- VCuRb2S4 (space group Fddd, No. 70): r2SCAN+rVV10 mean atomic volume 25.8 Å^3/atom [experimental value: volume 26.55 Å³/atom (293 K, diffraction)]